Computed values

| Crystal | Space group | System | observed | Theory | Remark | Result |
|---|---|---|---|---|---|---|
| Ta2CS | P63/mmc | (0001) surface | - | r²SCAN | - | workfunction 5.2 eV |
| orthorhombic LaSc3O5 | Cmcm, no. 63 | - | - | r²SCAN | - | density ρ 5.26 g/cm3; cohesive energy 6.82 eV atom⁻¹; total density of states (TDOS) at EF 0.431 per eV per atom |
| Y2Hf5O13 | P1 | - | - | r²SCAN | - | incompressibility 208 GPa |
| tetragonal Ag2CdSnSe4 | I-4, no. 82 | - | - | r2SCAN+rVV10 | - | cell volume per atom 28 Å³ per atom |
| orthorhombic CuInHfS3 | Cmcm, no. 63 | - | - | r2SCAN+rVV10 | - | density ρ 6.14 g/cm3; E_compound − E_competing phases 36 meV per atom; cohesive energy 4.88 eV atom⁻¹ |
| beta-GaS | - | - | band gap 2.5 eV | r2SCAN+rVV10 | - | theoretical band gap 1.9 eV |
| Si3O3N2 | Cc | - | - | r²SCAN | - | E_form -2.3 eV atom⁻¹ |
| tetragonal Cs4K3Mg6F19 | I4/mmm, no. 139 | - | - | r2SCAN+rVV10 | - | fraction of the Wulff shape covered by the predominant {hkl} family 63 %; particle elongation (Gibbs–Wulff construction) 1 |
| ilmenite LiNbO3 | - | - | volume 11.26 Å³/atom (diffraction) | r²SCAN | - | cell volume per atom 11 Å³ per atom |
| monoclinic Ru3OsGeSi3 (011) surface | P21, no. 4 | - | - | r²SCAN | may be polar | specific surface energy 2.2 J/m² |
| tetragonal LiWAsO6 | P42nm, no. 102 | - | - | r²SCAN | - | magnetic moment per atom 0.0 μB per atom |
| Ba2(PO4)I | Pbcm | - | - | G₀W₀@r2SCAN | - | one-shot GW band gap 6.52 eV |